Simulation summary

HfZrO4 (Pmmn), +6.75% shear strain between [100] and [001] by vdW-DF2 (remark: doubtful: the differences between the cells may be largely numerical noise or rounding) → mean electron mass 0.99 m_e
BiGaIn₂Sb₂ (Imm2, orthorhombic) by PET-OMat-S (machine-learned potential) → volume 35.6 Å³/atom
filled skutterudite LaP₁₂Ru₄, under uniaxial strain of +1% in the [001] direction, other dimensions fixed by r2SCAN → density of states within about 0.4 eV of the Fermi level 0.216 states/eV per atom, energy relative to the unstrained cell 1.506 meV/atom, uniaxial stress, positive in tension 3.062 GPa
ordered Hg₀.₅Cd₀.₅Se (P3m1, trigonal) by PBEsol (remark: without LO-TO splitting) → top optical phonon 181 cm-1
Zr2TiN3 (P-3m1), -1.5% biaxial strain in the (0001) plane by LDA → density of states within about 0.2 eV of the Fermi level 0.337 states/eV per atom
Al₂CdO₆Sn (P3̄m1, trigonal), ε_biax = +1.5% in the (0001) plane, all other strains zero by r²SCAN+D3(BJ) → mean distance to the nearest neighbour 1.917 Å, shortest distance from Al to its first shell of neighbours 1.699 Å, longest distance from Al to its first shell of neighbours 1.909 Å
ordered PtSe₁.₇₅Te₀.₂₅ (Cm, monoclinic), -1.6% equibiaxial strain in (001) by rev-vdW-DF2 → volume 20.8 Å³/atom
orthorhombic CaCl2 (Pnnm) by LDA (remark: without LO-TO splitting) → top optical phonon 259 cm-1
C₈PbSi₇ (P3m1, trigonal) by GFN1-xTB (tight binding) → volume 11.9 Å³/atom
MgCdSnGeO6 (R3), +3% biaxial strain in the (0001) plane by vdW-DF-cx → hole mass (harmonic mean over directions) 1.984 m_e, energy relative to the unstrained cell 20.39 meV/atom, mean in-plane stress, positive in tension 9.239 GPa
AlAsPTl (P3m1, trigonal) by PBE+D3(BJ) → volume 24.9 Å³/atom
CaZnF4 (P4/mmm) by PET-MAD-S 1.6 (machine-learned potential) → volume 11.8 Å³/atom; vs lab value: CaZnF4 (I41/a): volume 13.00 Å³/atom (diffraction)
CHfO₆Si (P1, triclinic), +1% equibiaxial strain in (100) by SCAN → hole mass (harmonic mean over directions) 2.574 m_e
ordered SrHf₀.₅Ti₀.₅O₃ (P4/mmm, tetragonal), uniaxial strain ∥ [100]: +1% by r2SCAN → lattice constant c 4.024 Å, density 6.367 g/cm³, mean distance to the nearest neighbour 2.146 Å, shortest distance from O to its first shell of neighbours 1.957 Å, longest distance from O to its first shell of neighbours 2.059 Å, mean transverse strain -0.246 %
N₈Si₃Zr₃ (R3, rhombohedral), uniaxial strain ∥ [0001]: +1% by LAK → computed smallest direct gap 3.010 eV
Ag4AsF (R-3m) by PBE+D3 → density of states within about 0.2 eV of the Fermi level 0.180 states/eV per atom
InLiO (P4/mmm, tetragonal) by PBE → density of states within about 0.2 eV of the Fermi level 0.140 states/eV per atom
Mo (P63/mmc) by PBE → volume 16.1 Å³/atom; vs lab value: Mo (Im-3m): volume 15.58 Å³/atom (diffraction)
Ag₅Cl₂PS₄ (Amm2, orthorhombic) by PBEsol → volume 20.5 Å³/atom; vs lab value: volume 21.53 Å³/atom (diffraction)
CdO₆Rb₂Se₂ (R3̄m, rhombohedral) by LDA (remark: without LO-TO splitting) → top optical phonon 808 cm-1
PbTe₂Zn (R3̄m, rhombohedral) by PBE → density 7.476 g/cm³, mean distance to the nearest neighbour 3.012 Å, lattice constant a 4.327 Å, lattice constant c 21.69 Å, mean distance from the Pb site to its 6 nearest neighbours 3.250 Å
Fe₂NiPt₃ (Pmm2, orthorhombic), in the unit cell of Mn₃Fe₂Ni by r2SCAN → density of states within about 0.2 eV of the Fermi level 0.685 states/eV per atom, spin polarisation near the Fermi level -6.34 %, largest spin moment on one atom 2.731 μB
MgBe2As2 (P-3m1) by PBEsol → static permittivity 18.6
ordered NiPS₁.₅Se₁.₅ (R3, rhombohedral) by r2SCAN (remark: doubtful: it includes the strain energy of another functional's geometry) → energy of formation -0.34 eV/atom
Bi₂GeS₇Sb₂ (P3m1, trigonal) by LDA (VWN) → hole mass (harmonic mean over directions) 0.402 m_e
WMoS2Te2 (Cm), +1.5% biaxial strain in the (100) plane, other dimensions held by HSE06@PBE → computed smallest direct gap 1.389 eV
ZnTa2O6 (P42/mnm), -2.4% uniaxial strain along [110] by GLLB-SC → computed band gap 5.14 eV; vs lab value: unstrained ZnTa2O6 (Pbcn): band gap 4.36 eV
C₅NbTa₂Ti₂ (R3m, rhombohedral), ε_biax = -1.5% in the (0001) plane, all other strains zero by PBE → mean distance to the nearest neighbour 2.185 Å, shortest distance from C to its first shell of neighbours 2.159 Å, longest distance from C to its first shell of neighbours 2.216 Å
Hg₃S₅SeZn₃ (P3m1, trigonal) by Stillinger-Weber (force field) → bulk modulus 80 GPa
Fe₆NiPt (P4/mmm, tetragonal), -2.25% equibiaxial strain in (110) by MACE-MPA-0 (machine-learned potential) → energy relative to the unstrained cell 6.008 meV/atom, mean in-plane stress, positive in tension -3.012 GPa
zirconium disulfide (P3̄m1, trigonal) by HSE06 → computed band gap 1.43 eV; vs lab value: band gap 1.7 eV (1T)
δ2-molybdenum mononitride, +1.5% equibiaxial strain in (112̄0) by r2SCAN → lattice constant a 2.878 Å, lattice constant c 5.760 Å, density 8.954 g/cm³, mean distance to the nearest neighbour 2.189 Å, shortest distance from N to its first shell of neighbours 2.189 Å, longest distance from N to its first shell of neighbours 2.195 Å; vs lab value: unstrained MoN (hexagonal): density 9.18 g/cm³ (theoretical (full) density)